First-principles data

MgZn2O3 [Imm2], interstitial Zn by r2SCAN with HSE06 band edges (remark: further charges may be stable) -> (2+/+) level's depth below the conduction band minimum 0.09 eV
rhombohedral Au2BiAs [R-3m] by r²SCAN -> electric field gradient (EFG) V_zz at gold nuclei 3.82 ×10²¹ V/m², quadrupole asymmetry parameter for gold 0.00, abs(C_Q) for Au 50.6 MHz, highest pure quadrupole resonance frequency of gold 25.3 MHz
tetragonal KNaLaNbO5 [P4/nmm], barium-for-potassium substitution (BaK) by r2SCAN with HSE06 band edges (remark: further charges may be stable) -> (+/0) level's depth below the conduction band minimum 0.80 eV
monoclinic Zn2TeSe [Cm] by r2SCAN+rVV10 -> phonon free energy at 200 K -3 meV per atom
rhombohedral Zr2CrCo3 [R-3m] by r²SCAN -> spin wave stiffness D 379 meV Å², exchange stiffness parameter 8.7 pJ/m
tetragonal LaMgCoGe2 [I-4m2] by r2SCAN + SOC -> m_orb(Co) for M ∥ c 0.098 Bohr magnetons, m_orb(Co) for M ∥ [110] 0.092 Bohr magnetons
monoclinic Cu2SiS3 [Cc] by GW (G₀W₀@r2SCAN) -> computed lowest direct bandgap 2.44 eV, computed band gap with SOC 2.44 eV, computed minimum direct band gap with spin-orbit coupling 2.44 eV [lab value: band gap 2.56 eV (powder)]
Ba2OSe [Pmn21], Co on Ba's site, site 2a at 0 0.07 0, in the growth that favours it most by r2SCAN+rVV10 with HSE06 band edges (remark: further charges may be stable) -> ΔH_f (E_F = E_VBM + E_g/2) 1.36 eV
Ba3PtN [P21/m] by r2SCAN+rVV10 -> bulk resistivity times mean free path along the axis where the product is largest 907 ×10⁻¹⁶ Ω m²
monoclinic Y2CoGe2 [C2/m] by r2SCAN + SOC -> m_orb(Co) for M ∥ [1 0 −0.84] 0.076 Bohr magnetons
hexagonal Hf2Mn3Si [P6_3/mmc] by r2SCAN + SOC -> m_orb(Hf) for M ∥ c -0.035 Bohr magnetons, m_orb(Mn) for M ∥ c -0.011 Bohr magnetons, Hf orbital moment for magnetization along the b axis -0.035 Bohr magnetons, Mn orbital moment for magnetization along the b axis -0.002 Bohr magnetons
rhombohedral Sn3W(PO4)6 [R3], at a temperature of 300 K by r²SCAN -> phonon frequency below which 90% of the heat is carried 187 cm^-1